Simulation summary

* RbLiGeF6 (No. 149): LDA (remark: doubtful: it includes the strain energy of another functional's geometry) energy of formation -2.9 eV/atom
* hexagonal La2O3 (P-3m1): LDA (VWN) calculated band gap 3.7 eV; vs measured: band gap 5.5 eV (optical edge)
* InGeTe2 (No. 166): LDA (VWN) density of states within about 0.2 eV of the Fermi level 0.440 states/eV per atom, mean Fermi velocity 7.177 10⁵ m/s
* Ta8In (No. 139): PET-OMat-S (machine-learned potential) shear modulus (Hill average) 56.33 GPa, Young's modulus (Hill average) 152.0 GPa, elastic constant C11 211.1 GPa, elastic constant C12 155.1 GPa, elastic constant C13 139.9 GPa, elastic constant C33 220.6 GPa
* Ti3Ir2Pt (No. 123), +2.4% biaxial strain in the (001) plane: revTPSS calculated band gap 0.0 eV
* Ni5In (No. 189): HSE06 calculated band gap 0.0 eV
* diindium trisulfide (No. 109): r2SCAN lowest optical phonon at the zone centre (negative if imaginary) 38.17 cm⁻¹, mean lattice thermal conductivity at 300 K 2.164 W/(m K), lattice thermal conductivity across the c axis at 300 K 2.294 W/(m K), lattice thermal conductivity along the c axis at 300 K 1.904 W/(m K), mean lattice thermal conductivity at 300 K with a single isotope of each element 2.167 W/(m K)
* CsBiSTe (No. 160): PBEsol lowest optical phonon at the zone centre (negative if imaginary) 43.80 cm⁻¹, mean electronic relative permittivity 9.893, long-wavelength refractive index (mean over directions) 3.145
* Sr6Bi3I2Br (C2/m): WC volume 38 Å³/atom
* NiAs-type scandium monotelluride, -2% uniaxial strain along [1-100]: r2SCAN density of states within about 0.2 eV of the Fermi level 0.764 states/eV per atom, mean Fermi velocity 3.117 10⁵ m/s, uniaxial stress, positive in tension -1.436 GPa
* Ti3VC2N2 (Cmmm): r2SCAN-L calculated band gap 0.0 eV
* Ti2Sn3C5 (No. 160): PET-OMAD-S (machine-learned potential) volume 15 Å³/atom
* HfPtCu2 (P4/mmm): BLYP energy of formation -0.4 eV/atom
* ordered MgS0.8Te0.2 (No. 119), +2.25% biaxial strain in the (001) plane, other dimensions held: SevenNet-0 (machine-learned potential) energy relative to the unstrained cell 7.529 meV/atom, mean in-plane stress, positive in tension 2.065 GPa
* Hg3NBr3 (No. 6): AM05 energy of formation -0.2 eV/atom
* disodium peroxide (No. 187): AM05 calculated band gap 1.5 eV